Relaxed structures from a DFT study of interstitial Mo in Bi2Te3 (R-3m)

They can include metastable forms and reference structures, such as a clean host or a free molecule. Learned potentials proposed many of the starting structures, and made any amorphous part.

A periodic cell (Bi20MoTe30, charge +4, atomic moments summing to 1.9 μB), relaxed in r2SCAN+rVV10:
51
Lattice="-10.9873 3.8061 0 -2.1975 6.3435 -10.4599 -2.1975 -8.8809 -10.4599" pbc="T T T"
Te -4.419 -2.535 -20.898
Bi -13.158 -0.015 -18.88
Bi -8.764 -0.024 -18.787
Te -13.207 2.525 -17.167
Te -10.993 -1.28 -17.08
Te -6.606 -1.313 -17.07
Te -11.03 1.289 -14.35
Te -13.174 -2.528 -14.304
Te -8.815 -2.477 -14.304
Te -4.397 -2.451 -14.322
Te -13.129 5.089 -14.296
Te -6.583 1.423 -14.183
Te -8.637 5.063 -14.185
Bi -6.608 -3.739 -12.597
Bi -13.266 0.01 -12.632
Bi -8.94 -0.011 -12.551
Bi -10.994 3.723 -12.598
Bi -11.008 -3.794 -12.505
Bi -4.308 0.016 -12.482
Bi -13.071 7.485 -12.469
Bi -6.543 3.877 -12.203
Te -4.43 -5.136 -10.555
Te -6.629 -1.229 -10.56
Te -13.155 2.55 -10.552
Te -8.759 -5.081 -10.488
Te -11.007 -1.247 -10.464
Te -10.966 6.322 -10.465
Te -8.814 2.527 -10.373
Te -4.349 2.504 -10.366
Te -6.552 6.403 -10.369
Bi -4.434 -2.596 -8.718
Bi -2.262 -6.515 -8.487
Bi -8.901 -2.41 -8.465
Bi -6.671 1.258 -8.446
Bi -2.045 1.279 -8.375
Bi -10.971 1.357 -8.334
Bi -4.372 5.008 -8.328
Bi -8.704 5.066 -8.295
Te -2.34 -3.792 -6.745
Te -6.571 -3.734 -6.684
Te -4.399 -0.155 -6.741
Te -8.838 -0.015 -6.637
Te -6.584 3.725 -6.603
Te -2.167 3.746 -6.62
Te -10.94 3.786 -6.576
Mo -4.389 -2.545 -5.235
Te -4.371 2.586 -3.854
Te -2.22 -1.338 -3.782
Te -8.761 2.549 -3.76
Bi -2.215 1.303 -2.13
Bi -6.52 1.439 -1.982

A periodic cell (Bi20MoTe30, charge +2, atomic moments summing to 1.8 μB), relaxed in r2SCAN+rVV10:
51
Lattice="-10.9873 3.8061 0 -2.1975 6.3435 -10.4599 -2.1975 -8.8809 -10.4599" pbc="T T T"
Bi -13.164 0.001 -18.887
Bi -8.747 -0.002 -18.853
Te -13.216 2.532 -17.161
Te -10.99 -1.251 -17.103
Te -6.606 -1.301 -17.104
Te -13.175 -2.52 -14.297
Te -8.794 -2.452 -14.299
Te -4.376 -2.443 -14.301
Te -10.989 1.33 -14.333
Te -13.139 5.118 -14.3
Te -6.55 1.414 -14.202
Bi -6.59 -3.741 -12.588
Bi -13.228 0.015 -12.618
Bi -10.986 3.777 -12.589
Bi -10.999 -3.768 -12.511
Bi -8.878 0.018 -12.542
Bi -4.31 0.044 -12.462
Bi -13.121 7.554 -12.529
Bi -6.571 3.894 -12.33
Te -4.405 -5.12 -10.57
Te -2.218 -8.852 -10.451
Te -8.759 -5.063 -10.489
Te -10.975 -1.251 -10.461
Te -6.618 -1.219 -10.531
Te -13.151 2.554 -10.54
Te -10.992 6.367 -10.479
Te -4.363 2.53 -10.41
Te -8.818 2.561 -10.402
Te -6.575 6.43 -10.371
Bi -4.412 -2.583 -8.614
Bi -2.258 -6.451 -8.491
Bi -6.671 1.266 -8.477
Bi -8.848 -2.439 -8.416
Bi -10.984 1.34 -8.354
Bi -2.105 1.291 -8.401
Bi -4.388 5.051 -8.353
Bi -8.737 5.1 -8.327
Te -2.324 -3.801 -6.711
Te -4.431 -0.109 -6.738
Te -6.555 -3.731 -6.626
Te -8.834 -0.002 -6.645
Te -10.978 3.789 -6.612
Te -6.602 3.754 -6.641
Te -2.185 3.759 -6.64
Mo -4.394 -2.519 -5.237
Te -2.23 -1.303 -3.857
Te -6.465 -1.23 -3.773
Te -8.753 2.585 -3.782
Te -4.375 2.61 -3.839
Bi -2.234 1.31 -2.087
Bi -6.526 1.417 -1.991

A periodic cell (Bi20MoTe30, charge +2, atomic moments summing to 3.4 μB), relaxed in r2SCAN+rVV10:
51
Lattice="-10.9873 3.8061 0 -2.1975 6.3435 -10.4599 -2.1975 -8.8809 -10.4599" pbc="T T T"
Bi -13.17 -0.003 -18.879
Bi -8.768 -0.037 -18.848
Te -13.221 2.526 -17.158
Te -10.99 -1.268 -17.1
Te -6.615 -1.304 -17.1
Te -13.176 -2.5 -14.303
Te -8.794 -2.464 -14.303
Te -4.376 -2.435 -14.3
Te -10.996 1.325 -14.325
Te -13.146 5.134 -14.29
Te -6.574 1.38 -14.184
Te -8.669 5.099 -14.218
Bi -6.587 -3.735 -12.581
Bi -13.218 0.02 -12.595
Bi -10.985 3.767 -12.564
Bi -10.996 -3.762 -12.523
Bi -8.884 0.006 -12.542
Bi -4.333 0.029 -12.482
Bi -13.093 7.55 -12.507
Bi -6.548 3.861 -12.294
Te -8.764 -5.058 -10.504
Te -4.41 -5.09 -10.537
Te -11.014 -1.239 -10.465
Te -6.635 -1.221 -10.524
Te -13.146 2.564 -10.523
Te -10.955 6.356 -10.476
Te -2.215 -8.854 -10.438
Te -4.344 2.53 -10.416
Te -8.824 2.55 -10.419
Te -6.574 6.399 -10.404
Bi -4.434 -2.553 -8.647
Bi -2.255 -6.477 -8.493
Bi -6.647 1.28 -8.46
Bi -8.875 -2.434 -8.435
Bi -10.984 1.35 -8.376
Bi -2.096 1.303 -8.398
Bi -4.392 5.044 -8.362
Bi -8.751 5.093 -8.348
Te -4.404 -0.072 -6.759
Te -6.569 -3.76 -6.697
Te -2.313 -3.788 -6.724
Te -8.824 -0.017 -6.652
Te -6.604 3.744 -6.643
Te -10.97 3.79 -6.615
Te -2.185 3.774 -6.638
Mo -4.393 -2.518 -5.24
Te -2.215 -1.276 -3.787
Te -8.75 2.591 -3.788
Te -4.366 2.612 -3.843
Bi -2.213 1.345 -2.094
Bi -6.531 1.446 -1.989

A periodic cell (Bi20MoTe30), relaxed in r2SCAN+rVV10 with forces of up to 0.15 eV/Å left:
51
Lattice="-10.9873 3.8061 0 -2.1975 6.3435 -10.4599 -2.1975 -8.8809 -10.4599" pbc="T T T"
Bi -13.176 -0.032 -18.918
Bi -8.771 -0.008 -18.888
Te -13.212 2.494 -17.186
Te -11.001 -1.271 -17.13
Te -6.603 -1.292 -17.127
Te -8.822 2.506 -16.996
Te -13.179 -2.53 -14.293
Te -4.389 -2.468 -14.285
Te -8.775 -2.435 -14.294
Te -11.027 1.32 -14.285
Te -8.589 4.961 -14.261
Te -13.127 5.073 -14.258
Te -6.54 1.502 -14.228
Bi -13.201 -0.011 -12.572
Bi -13.18 7.561 -12.566
Bi -10.985 -3.772 -12.529
Bi -6.598 -3.748 -12.543
Bi -4.34 0.023 -12.486
Bi -8.806 0.051 -12.53
Bi -10.987 3.75 -12.473
Bi -6.513 3.88 -12.324
Te -4.421 -5.145 -10.565
Te -8.77 -5.101 -10.514
Te -10.97 -1.261 -10.515
Te -6.61 -1.213 -10.481
Te -13.167 2.544 -10.511
Te -11.027 6.347 -10.508
Te -8.801 2.544 -10.4
Te -4.341 2.489 -10.386
Te -6.596 6.409 -10.383
Bi -2.231 -6.437 -8.485
Bi -8.773 -2.534 -8.417
Bi -6.582 1.179 -8.4
Bi -10.974 1.266 -8.372
Bi -4.401 5.047 -8.382
Bi -8.777 5.056 -8.354
Bi -4.37 -2.637 -8.349
Bi -2.195 1.251 -8.319
Te -6.61 3.759 -6.654
Te -2.212 -3.902 -6.635
Te -8.807 -0.078 -6.641
Te -10.996 3.722 -6.613
Te -2.19 3.778 -6.646
Te -4.449 0.107 -6.427
Mo -4.42 -2.471 -5.538
Te -2.297 -1.312 -3.931
Te -8.768 2.56 -3.813
Te -4.381 2.642 -3.813
Bi -6.575 1.325 -2.088
Bi -2.24 1.329 -2.043
Te -0.018 0.009 -0.034

A periodic cell (Bi20MoTe30, atomic moments summing to 1.7 μB), relaxed in r2SCAN+rVV10 with forces of up to 0.10 eV/Å left:
51
Lattice="-10.9873 3.8061 0 -2.1975 6.3435 -10.4599 -2.1975 -8.8809 -10.4599" pbc="T T T"
Bi -13.178 -0.01 -18.901
Bi -8.774 -0.039 -18.871
Te -13.221 2.506 -17.167
Te -11.005 -1.278 -17.12
Te -6.613 -1.31 -17.113
Te -8.796 2.528 -17.074
Te -13.177 -2.534 -14.286
Te -8.777 -2.457 -14.271
Te -4.383 -2.492 -14.277
Te -10.989 1.315 -14.279
Te -13.131 5.076 -14.252
Te -6.572 1.485 -14.232
Bi -13.199 -0.002 -12.574
Bi -13.171 7.557 -12.552
Bi -10.99 -3.79 -12.524
Bi -6.595 -3.746 -12.518
Bi -8.815 0.02 -12.503
Bi -4.357 0.012 -12.488
Bi -10.967 3.771 -12.507
Bi -6.551 3.88 -12.34
Te -4.409 -5.151 -10.551
Te -8.774 -5.099 -10.493
Te -10.98 -1.29 -10.478
Te -6.597 -1.224 -10.459
Te -13.154 2.538 -10.523
Te -11.015 6.347 -10.483
Te -8.802 2.533 -10.413
Te -4.355 2.502 -10.43
Te -6.602 6.392 -10.387
Bi -2.235 -6.437 -8.482
Bi -4.355 -2.619 -8.388
Bi -8.801 -2.498 -8.418
Bi -6.586 1.22 -8.422
Bi -11.009 1.253 -8.378
Bi -2.179 1.262 -8.365
Bi -4.4 5.049 -8.391
Bi -8.787 5.053 -8.354
Te -6.615 3.747 -6.655
Te -2.197 3.766 -6.661
Te -2.192 -3.93 -6.596
Te -8.81 -0.061 -6.649
Te -11.016 3.721 -6.629
Te -4.442 0.149 -6.468
Mo -4.374 -2.473 -5.546
Te -2.285 -1.309 -3.918
Te -6.406 -1.304 -3.845
Te -8.756 2.554 -3.805
Te -4.379 2.643 -3.785
Bi -6.566 1.339 -2.056
Bi -2.233 1.333 -2.034
Te -0.019 -0.012 -0.02

A periodic cell (Bi20MoTe30, charge -2), relaxed in r2SCAN+rVV10 with forces of up to 0.13 eV/Å left:
51
Lattice="-10.9873 3.8061 0 -2.1975 6.3435 -10.4599 -2.1975 -8.8809 -10.4599" pbc="T T T"
Bi -13.195 -0.073 -18.886
Bi -8.748 0.082 -18.911
Te -6.596 -1.281 -17.18
Te -13.215 2.51 -17.211
Te -10.969 -1.268 -17.133
Te -4.429 -2.466 -14.372
Te -10.988 1.352 -14.363
Te -13.176 -2.509 -14.306
Te -8.782 -2.505 -14.329
Te -6.708 1.359 -14.309
Te -13.187 5.136 -14.328
Bi -8.835 -0.022 -12.563
Bi -4.444 0.032 -12.604
Bi -13.212 0.096 -12.634
Bi -6.594 -3.773 -12.54
Bi -10.975 -3.737 -12.508
Bi -10.944 3.801 -12.55
Bi -13.128 7.552 -12.534
Bi -6.67 3.724 -12.386
Te -2.305 -1.247 -10.685
Te -11.038 -1.296 -10.599
Te -8.783 -5.048 -10.488
Te -4.384 -4.988 -10.514
Te -6.617 -1.231 -10.544
Te -4.433 2.519 -10.502
Te -2.197 -8.855 -10.448
Te -8.916 2.481 -10.424
Te -10.958 6.297 -10.447
Te -6.556 6.316 -10.409
Bi -2.179 -6.425 -8.561
Bi -8.789 -2.49 -8.455
Bi -6.726 1.215 -8.492
Bi -4.376 4.988 -8.368
Bi -4.065 -2.393 -8.273
Bi -2.192 1.015 -8.327
Bi -11.333 1.259 -8.347
Bi -8.792 5.089 -8.335
Te -6.593 -3.759 -6.732
Te -8.907 0.006 -6.709
Te -6.592 3.687 -6.673
Te -2.168 3.702 -6.676
Te -4.355 0.113 -6.49
Mo -1.902 -1.252 -6.397
Te -2.276 -4.009 -6.304
Te -10.734 3.891 -6.07
Te -6.58 -1.227 -3.804
Te -4.359 2.594 -3.773
Te -2.27 -1.263 -3.725
Te -8.698 2.483 -3.746
Bi -6.567 1.211 -1.995
Bi -2.182 1.366 -2.004

A periodic cell (Bi20MoTe30, charge -2, atomic moments summing to 1.7 μB), relaxed in r2SCAN+rVV10:
51
Lattice="-10.9873 3.8061 0 -2.1975 6.3435 -10.4599 -2.1975 -8.8809 -10.4599" pbc="T T T"
Bi -13.18 -0.018 -18.869
Bi -8.764 -0.007 -18.866
Te -13.213 2.526 -17.161
Te -10.977 -1.26 -17.107
Te -6.598 -1.288 -17.105
Te -8.796 2.53 -17.013
Te -8.612 4.964 -14.357
Te -13.169 -2.558 -14.272
Te -8.771 -2.455 -14.281
Te -4.391 -2.484 -14.265
Te -11.026 1.35 -14.293
Te -6.521 1.495 -14.258
Te -13.155 5.123 -14.239
Bi -13.187 -0.007 -12.558
Bi -10.972 -3.785 -12.518
Bi -6.6 -3.787 -12.505
Bi -4.368 0.022 -12.486
Bi -8.795 0.052 -12.541
Bi -11.005 3.812 -12.495
Bi -13.201 7.621 -12.525
Bi -6.539 3.907 -12.382
Te -4.407 -5.151 -10.563
Te -13.18 -5.065 -10.454
Te -8.781 -5.112 -10.467
Te -10.967 -1.267 -10.501
Te -6.63 -1.224 -10.497
Te -13.158 2.538 -10.505
Te -4.341 2.504 -10.404
Te -8.798 2.557 -10.435
Te -11.012 6.346 -10.438
Te -6.584 6.385 -10.376
Bi -2.204 -6.403 -8.462
Bi -8.777 -2.567 -8.469
Bi -4.368 -2.62 -8.403
Bi -10.965 1.249 -8.402
Bi -6.599 1.197 -8.42
Bi -8.806 5.072 -8.363
Bi -4.398 5.051 -8.381
Bi -2.198 1.254 -8.331
Te -8.803 -0.091 -6.67
Te -6.608 3.733 -6.655
Te -2.209 -3.857 -6.639
Te -10.991 3.721 -6.617
Te -2.199 3.755 -6.633
Te -4.474 0.109 -6.473
Mo -4.402 -2.47 -5.54
Te -2.3 -1.296 -3.989
Te -8.753 2.533 -3.775
Te -4.394 2.581 -3.779
Bi -6.601 1.248 -2.067
Bi -2.228 1.29 -2.042

A periodic cell (Bi20MoTe30, charge -4, atomic moments summing to 1.6 μB), relaxed in r2SCAN+rVV10 with forces of up to 0.11 eV/Å left:
51
Lattice="-10.9873 3.8061 0 -2.1975 6.3435 -10.4599 -2.1975 -8.8809 -10.4599" pbc="T T T"
Bi -13.246 -0.046 -18.854
Bi -8.791 0.127 -18.915
Te -13.273 2.567 -17.272
Te -10.991 -1.248 -17.151
Te -6.627 -1.219 -17.183
Te -13.211 -2.571 -14.386
Te -8.853 -2.499 -14.393
Te -4.48 -2.466 -14.445
Te -11.052 1.421 -14.422
Te -6.668 1.379 -14.36
Te -13.066 5.125 -14.233
Te -8.791 5.107 -14.227
Bi -13.236 0.045 -12.75
Bi -8.864 0.029 -12.653
Bi -6.676 -3.695 -12.587
Bi -4.424 0.037 -12.647
Bi -11.034 -3.737 -12.525
Bi -10.916 3.773 -12.465
Bi -6.647 3.725 -12.375
Bi -13.087 7.529 -12.43
Te -2.278 -1.361 -10.743
Te -6.748 -1.181 -10.732
Te -4.436 -4.938 -10.575
Te -11.069 -1.217 -10.633
Te -4.433 2.53 -10.568
Te -13.187 -5.057 -10.477
Te -8.828 -5.043 -10.506
Te -8.777 2.462 -10.449
Te -6.556 6.307 -10.392
Te -10.996 6.238 -10.347
Bi -2.285 -6.282 -8.573
Bi -8.817 -2.461 -8.499
Bi -4.232 -2.009 -8.396
Bi -6.066 0.709 -8.317
Bi -11.263 1.354 -8.325
Bi -8.757 4.994 -8.3
Bi -4.415 4.994 -8.311
Bi -2.413 0.833 -8.247
Te -6.595 -3.695 -6.805
Te -8.727 -0.023 -6.8
Te -6.563 3.687 -6.676
Te -2.195 3.703 -6.654
Te -2.038 -4.097 -6.415
Mo -2.134 -1.316 -6.447
Te -10.67 3.724 -6.204
Te -4.328 0.224 -5.83
Te -8.678 2.485 -3.72
Te -4.421 2.627 -3.698
Te -2.126 -1.294 -3.643
Bi -6.621 1.212 -1.926
Bi -2.216 1.418 -1.942

A periodic cell (Bi20MoTe30, charge -3, atomic moments summing to 0.9 μB), relaxed in r2SCAN+rVV10:
51
Lattice="-10.9873 3.8061 0 -2.1975 6.3435 -10.4599 -2.1975 -8.8809 -10.4599" pbc="T T T"
Bi -13.233 -0.064 -18.864
Bi -8.782 0.135 -18.912
Te -13.261 2.555 -17.262
Te -10.988 -1.275 -17.151
Te -6.626 -1.214 -17.189
Te -13.204 -2.565 -14.375
Te -8.84 -2.51 -14.395
Te -4.476 -2.467 -14.435
Te -11.03 1.405 -14.431
Te -6.649 1.372 -14.347
Te -13.093 5.118 -14.27
Te -8.791 5.106 -14.224
Bi -8.866 0.005 -12.659
Bi -13.228 0.051 -12.737
Bi -6.665 -3.701 -12.584
Bi -4.434 0.031 -12.648
Bi -11.021 -3.75 -12.529
Bi -10.916 3.761 -12.49
Bi -13.1 7.514 -12.471
Bi -6.659 3.721 -12.361
Te -2.262 -1.366 -10.735
Te -6.742 -1.207 -10.729
Te -4.421 -4.933 -10.559
Te -11.066 -1.233 -10.633
Te -13.182 -5.057 -10.46
Te -8.821 -5.04 -10.504
Te -4.438 2.517 -10.539
Te -8.791 2.446 -10.448
Te -11.001 6.23 -10.351
Te -6.558 6.311 -10.386
Bi -2.259 -6.32 -8.582
Bi -8.814 -2.463 -8.496
Bi -4.225 -2.004 -8.411
Bi -11.272 1.351 -8.377
Bi -6.114 0.734 -8.323
Bi -2.399 0.877 -8.281
Bi -8.733 4.997 -8.311
Bi -4.404 5.003 -8.298
Te -6.579 -3.681 -6.805
Te -8.759 -0.006 -6.792
Te -6.553 3.672 -6.673
Te -2.196 3.694 -6.66
Te -2.118 -3.997 -6.409
Mo -2.107 -1.278 -6.41
Te -10.755 3.747 -6.155
Te -4.3 0.234 -5.861
Te -8.689 2.482 -3.733
Te -4.407 2.596 -3.695
Te -2.172 -1.267 -3.625
Bi -6.604 1.209 -1.924
Bi -2.2 1.436 -1.919

A periodic cell (Bi20MoTe30, charge -3, atomic moments summing to 2.3 μB), relaxed in r2SCAN+rVV10 with forces of up to 0.20 eV/Å left:
51
Lattice="-10.9873 3.8061 0 -2.1975 6.3435 -10.4599 -2.1975 -8.8809 -10.4599" pbc="T T T"
Bi -13.214 -0.067 -18.879
Bi -8.75 0.089 -18.907
Te -6.591 -1.269 -17.158
Te -13.211 2.525 -17.205
Te -10.966 -1.265 -17.146
Te -13.16 -2.546 -14.354
Te -4.434 -2.486 -14.381
Te -10.975 1.353 -14.373
Te -8.792 -2.508 -14.322
Te -6.687 1.348 -14.331
Te -13.135 5.133 -14.294
Bi -13.201 0.053 -12.676
Bi -6.598 -3.793 -12.561
Bi -8.814 -0.021 -12.563
Bi -4.445 0.03 -12.598
Bi -10.946 3.792 -12.557
Bi -10.993 -3.731 -12.498
Bi -13.141 7.592 -12.513
Bi -6.668 3.724 -12.381
Te -2.288 -1.286 -10.714
Te -11.028 -1.264 -10.581
Te -6.625 -1.231 -10.573
Te -8.78 -5.049 -10.482
Te -4.375 -4.991 -10.548
Te -4.429 2.527 -10.534
Te -2.196 -8.843 -10.435
Te -8.829 2.485 -10.414
Te -10.986 6.28 -10.419
Te -6.549 6.312 -10.407
Bi -2.203 -6.337 -8.488
Bi -8.779 -2.49 -8.456
Bi -6.637 1.165 -8.475
Bi -11.322 1.332 -8.351
Bi -4.368 5.007 -8.358
Bi -4.057 -2.374 -8.342
Bi -2.318 0.918 -8.294
Bi -8.797 5.068 -8.344
Te -6.551 -3.755 -6.764
Te -8.881 0.011 -6.731
Te -6.59 3.708 -6.686
Te -2.172 3.69 -6.683
Mo -2.074 -1.295 -6.429
Te -2.145 -4.038 -6.269
Te -4.477 0.148 -6.258
Te -10.747 3.865 -6.184
Te -6.585 -1.223 -3.815
Te -4.377 2.562 -3.824
Te -2.245 -1.234 -3.682
Te -8.695 2.504 -3.749
Bi -6.586 1.222 -1.997
Bi -2.204 1.415 -1.979

A periodic cell (Bi20MoTe30, charge -1, atomic moments summing to 0.9 μB), relaxed in r2SCAN+rVV10:
51
Lattice="-10.9873 3.8061 0 -2.1975 6.3435 -10.4599 -2.1975 -8.8809 -10.4599" pbc="T T T"
Bi -13.177 -0.022 -18.908
Bi -8.776 -0.009 -18.873
Te -13.218 2.506 -17.183
Te -10.995 -1.262 -17.12
Te -6.609 -1.29 -17.119
Te -8.806 2.523 -17.016
Te -13.179 -2.537 -14.28
Te -4.392 -2.484 -14.282
Te -8.776 -2.441 -14.291
Te -11.018 1.335 -14.288
Te -8.601 4.985 -14.306
Te -6.532 1.515 -14.234
Te -13.138 5.084 -14.244
Bi -13.196 -0.007 -12.563
Bi -10.98 -3.779 -12.527
Bi -6.604 -3.76 -12.532
Bi -8.794 0.047 -12.534
Bi -4.361 0.012 -12.488
Bi -10.978 3.767 -12.487
Bi -13.184 7.569 -12.549
Bi -6.532 3.902 -12.342
Te -4.419 -5.137 -10.561
Te -8.771 -5.099 -10.494
Te -10.969 -1.275 -10.507
Te -6.614 -1.219 -10.487
Te -13.156 2.532 -10.508
Te -11.013 6.339 -10.482
Te -8.802 2.539 -10.41
Te -4.335 2.492 -10.403
Te -6.598 6.398 -10.377
Bi -2.227 -6.419 -8.483
Bi -4.376 -2.608 -8.36
Bi -8.777 -2.534 -8.436
Bi -11 1.241 -8.383
Bi -6.577 1.19 -8.413
Bi -8.786 5.056 -8.352
Bi -4.395 5.052 -8.396
Bi -2.189 1.258 -8.328
Te -8.8 -0.086 -6.653
Te -6.602 3.736 -6.658
Te -2.194 3.767 -6.651
Te -2.208 -3.903 -6.612
Te -10.994 3.708 -6.618
Te -4.455 0.116 -6.445
Mo -4.406 -2.462 -5.53
Te -2.298 -1.298 -3.946
Te -8.76 2.549 -3.802
Te -4.384 2.612 -3.805
Bi -6.584 1.311 -2.071
Bi -2.245 1.322 -2.035
Te -0.006 -0.001 -0.019

A periodic cell (Bi20MoTe30, charge -1, atomic moments summing to 2.5 μB), relaxed in r2SCAN+rVV10 with forces of up to 0.12 eV/Å left:
51
Lattice="-10.9873 3.8061 0 -2.1975 6.3435 -10.4599 -2.1975 -8.8809 -10.4599" pbc="T T T"
Bi -13.181 -0.006 -18.882
Bi -8.77 -0.034 -18.872
Te -13.225 2.518 -17.155
Te -10.99 -1.27 -17.114
Te -6.609 -1.298 -17.113
Te -8.799 2.522 -17.067
Te -13.179 -2.551 -14.28
Te -8.774 -2.463 -14.268
Te -4.385 -2.488 -14.259
Te -11 1.323 -14.274
Te -6.561 1.459 -14.254
Te -13.14 5.107 -14.242
Bi -13.199 -0.006 -12.563
Bi -10.987 -3.794 -12.518
Bi -6.595 -3.769 -12.504
Bi -8.811 0.026 -12.504
Bi -4.359 0.022 -12.485
Bi -10.988 3.801 -12.5
Bi -13.18 7.608 -12.535
Bi -6.545 3.888 -12.378
Te -4.403 -5.158 -10.553
Te -8.788 -5.097 -10.479
Te -10.983 -1.277 -10.483
Te -6.607 -1.231 -10.463
Te -13.159 2.54 -10.505
Te -11.003 6.348 -10.453
Te -8.789 2.544 -10.428
Te -4.36 2.514 -10.43
Te -6.595 6.378 -10.394
Bi -2.219 -6.415 -8.47
Bi -4.359 -2.64 -8.407
Bi -8.801 -2.536 -8.444
Bi -6.589 1.22 -8.413
Bi -10.973 1.262 -8.389
Bi -2.19 1.251 -8.362
Bi -8.802 5.074 -8.367
Bi -4.403 5.053 -8.383
Te -8.808 -0.07 -6.66
Te -6.616 3.751 -6.656
Te -2.198 3.767 -6.655
Te -2.185 -3.892 -6.615
Te -11.011 3.734 -6.628
Te -4.44 0.148 -6.462
Mo -4.381 -2.485 -5.549
Te -2.276 -1.312 -3.956
Te -6.432 -1.32 -3.872
Te -8.749 2.545 -3.791
Te -4.385 2.61 -3.777
Bi -6.577 1.284 -2.062
Bi -2.226 1.299 -2.049
Te -0.007 0.003 -0.007

A periodic cell (Bi20MoTe30, charge +1, atomic moments summing to 0.9 μB), relaxed in r2SCAN+rVV10:
51
Lattice="-10.9873 3.8061 0 -2.1975 6.3435 -10.4599 -2.1975 -8.8809 -10.4599" pbc="T T T"
Bi -13.177 -0.021 -18.908
Bi -8.773 -0.047 -18.891
Te -13.214 2.497 -17.172
Te -11.008 -1.279 -17.124
Te -6.608 -1.303 -17.124
Te -8.807 2.513 -17.068
Te -13.182 -2.528 -14.3
Te -4.381 -2.47 -14.283
Te -8.778 -2.449 -14.283
Te -11 1.305 -14.276
Te -8.599 5.038 -14.271
Te -13.122 5.065 -14.265
Te -6.563 1.473 -14.211
Bi -13.207 -0.007 -12.585
Bi -13.165 7.547 -12.572
Bi -10.997 -3.781 -12.53
Bi -6.591 -3.731 -12.537
Bi -8.839 0.017 -12.497
Bi -4.324 0.016 -12.475
Bi -10.969 3.755 -12.495
Bi -6.538 3.864 -12.327
Te -4.413 -5.16 -10.561
Te -8.775 -5.099 -10.52
Te -10.978 -1.278 -10.492
Te -6.593 -1.221 -10.45
Te -13.156 2.546 -10.523
Te -11.027 6.352 -10.5
Te -8.8 2.535 -10.402
Te -4.358 2.503 -10.408
Te -6.601 6.399 -10.388
Bi -2.242 -6.464 -8.496
Bi -4.356 -2.658 -8.387
Bi -8.803 -2.486 -8.398
Bi -6.581 1.204 -8.415
Bi -10.981 1.284 -8.36
Bi -2.181 1.256 -8.355
Bi -4.406 5.043 -8.375
Bi -8.776 5.057 -8.346
Te -2.192 3.773 -6.654
Te -2.203 -3.932 -6.617
Te -8.81 -0.054 -6.635
Te -11.011 3.734 -6.615
Te -6.616 3.76 -6.649
Te -4.438 0.133 -6.438
Mo -4.389 -2.493 -5.543
Te -2.297 -1.317 -3.914
Te -8.765 2.564 -3.814
Te -4.375 2.669 -3.799
Bi -6.558 1.37 -2.059
Bi -2.233 1.335 -2.046
Te -0.028 0.002 -0.033

A periodic cell (Bi20MoTe30, charge +1, atomic moments summing to 2.5 μB), relaxed in r2SCAN+rVV10 with forces of up to 0.12 eV/Å left:
51
Lattice="-10.9873 3.8061 0 -2.1975 6.3435 -10.4599 -2.1975 -8.8809 -10.4599" pbc="T T T"
Te -4.413 -2.532 -20.909
Bi -8.78 -0.069 -18.872
Bi -13.181 -0.012 -18.881
Te -13.218 2.503 -17.156
Te -11.003 -1.288 -17.108
Te -6.619 -1.323 -17.107
Te -8.835 2.501 -17.082
Te -13.173 -2.521 -14.292
Te -8.779 -2.465 -14.281
Te -4.374 -2.476 -14.276
Te -10.978 1.304 -14.268
Te -13.134 5.084 -14.25
Te -8.636 5.067 -14.253
Te -6.568 1.409 -14.248
Bi -13.199 -0.001 -12.578
Bi -10.993 -3.782 -12.528
Bi -6.596 -3.755 -12.539
Bi -8.812 -0.002 -12.502
Bi -4.362 0.003 -12.473
Bi -10.989 3.757 -12.5
Bi -13.155 7.542 -12.544
Bi -6.548 3.852 -12.39
Te -8.773 -5.09 -10.492
Te -4.408 -5.14 -10.543
Te -10.984 -1.279 -10.457
Te -6.584 -1.256 -10.455
Te -13.156 2.533 -10.505
Te -10.998 6.352 -10.486
Te -8.796 2.535 -10.417
Te -4.357 2.518 -10.427
Te -6.596 6.377 -10.41
Bi -2.24 -6.471 -8.483
Bi -4.364 -2.636 -8.394
Bi -8.825 -2.48 -8.428
Bi -6.622 1.245 -8.44
Bi -11 1.28 -8.383
Bi -2.142 1.278 -8.393
Bi -4.398 5.037 -8.382
Bi -8.781 5.059 -8.354
Te -6.62 3.738 -6.655
Te -2.178 -3.915 -6.596
Te -8.812 -0.051 -6.649
Te -4.423 0.119 -6.575
Te -11.003 3.749 -6.629
Te -2.195 3.765 -6.65
Mo -4.387 -2.445 -5.494
Te -2.253 -1.277 -3.898
Te -8.768 2.573 -3.803
Te -4.377 2.63 -3.808
Bi -6.563 1.387 -2.029
Bi -2.232 1.36 -2.036

A periodic cell (Bi20MoTe30, charge +1, atomic moments summing to 4.1 μB), relaxed in r2SCAN+rVV10:
51
Lattice="-10.9873 3.8061 0 -2.1975 6.3435 -10.4599 -2.1975 -8.8809 -10.4599" pbc="T T T"
Te -4.398 -2.537 -20.906
Bi -8.774 -0.053 -18.851
Bi -13.177 -0.009 -18.863
Te -10.996 -1.285 -17.097
Te -6.615 -1.316 -17.092
Te -13.211 2.513 -17.141
Te -13.171 -2.519 -14.287
Te -8.793 -2.484 -14.278
Te -4.376 -2.468 -14.281
Te -10.988 1.31 -14.296
Te -13.147 5.125 -14.27
Te -6.576 1.346 -14.201
Te -8.711 5.083 -14.221
Bi -13.202 0.005 -12.571
Bi -10.993 -3.796 -12.512
Bi -6.598 -3.767 -12.546
Bi -8.871 -0.009 -12.517
Bi -4.341 0.01 -12.49
Bi -11.002 3.793 -12.539
Bi -13.126 7.574 -12.485
Bi -6.567 3.833 -12.32
Te -8.782 -5.074 -10.473
Te -4.402 -5.101 -10.507
Te -11.009 -1.261 -10.46
Te -6.624 -1.246 -10.502
Te -13.16 2.539 -10.499
Te -10.96 6.341 -10.462
Te -8.803 2.544 -10.428
Te -4.356 2.521 -10.421
Te -6.578 6.37 -10.413
Bi -4.41 -2.564 -8.61
Bi -2.233 -6.448 -8.453
Bi -8.843 -2.5 -8.448
Bi -10.96 1.29 -8.39
Bi -6.639 1.261 -8.435
Bi -2.11 1.28 -8.409
Bi -4.385 5.04 -8.368
Bi -8.771 5.074 -8.352
Te -6.583 -3.805 -6.672
Te -2.254 -3.821 -6.712
Te -4.4 -0.062 -6.724
Te -8.819 -0.046 -6.658
Te -6.608 3.737 -6.644
Te -10.985 3.766 -6.628
Te -2.191 3.753 -6.639
Mo -4.392 -2.549 -5.267
Te -2.207 -1.279 -3.797
Te -8.757 2.567 -3.785
Te -4.368 2.591 -3.825
Bi -2.206 1.315 -2.079
Bi -6.554 1.367 -2.019
